Simulation summary

PBE predicts that the neutral v_Mg defect in a sheet of SnMg2Br6 (27 atoms/cell) has an E_vac − E_CBM of 5.69 eV.
PBE gives the (010) surface of CaMgC2N4 [C2/m] (3.4 Å film) an E_vac − E_VBM of 5.68 eV.
LDA gives a free-standing 2D crystal of Ga8Te3SeS4 (remark: doubtful: the cell and its end members may not have kept one structure) a mixing energy relative to isostructural Ga2SeS and Ga2TeS sheets of 0.317 meV atom⁻¹.
PET-OMat-S+D3(BJ) (machine-learned potential) gives Cd2Hg3Te5 [R3m] a bulk modulus K of 40 GPa.
PBEsol predicts that ThRhAl [P-62m] has a volume per atom of 20.0 Å³ per atom.
HSE03 gives Si substituting for Ga (site 2 of 5) in Ga5AlN6 [P3m1] (20% Si) a computed HOMO-LUMO energy gap ΔEHL of 0.000 eV.
r2SCAN predicts that VW2MoS8 [Pmm2] (remark: doubtful: it includes the strain energy of another functional's geometry) has a formation energy referenced to the Pmm2 phases of W3VS8 and Mo3VS8 of -1.157 meV atom⁻¹.
r2SCAN predicts that Al3Ba3SiGe2 [R32] has a formation enthalpy of -0.54 eV atom⁻¹.
PW91 gives the Sc_Hf defect (next to 4 Al, 6 Hf and 2 Zr) in AlZrHf2 [Pmm2] (on 1 of 16 sublattice sites) (remark: doubtful: it includes the strain energy of another functional's geometry) a substitution energy E_sub of 0.01 eV.
AM05 predicts that the neutral v_O defect (site 2 of 2) in byströmite (MgSb2O6) (36 atoms/cell) has a computed widest DOS gap near the Fermi level EF of 0.670 eV and a computed HOMO-LUMO energy gap ΔEHL of 0.670 eV. In the lab, undoped MgSb2O6 (P42/mnm) shows an optical gap of 4.05 eV (the middle of three measurements from 3.86 to 4.3 eV, at an unstated temperature).
vdW-DF-cx predicts that the (010) surface of Fe5CoNi2 [Cmm2] (9.6 Å film) (remark: doubtful: it includes the strain energy of another functional's geometry) has a surface energy per unit area of 2.98 J/m².
PBEsol gives As substituting for Si (site 2 of 2) in Ge3Si [P3m1] (1 in 8) a length of lattice vector a of 3.978 angstrom, a c of 13.03 angstrom, a mean distance between the dopant and its 4 nearest neighbours of 2.509 angstrom and a ΔV_atom/V_atom of 0.720 %.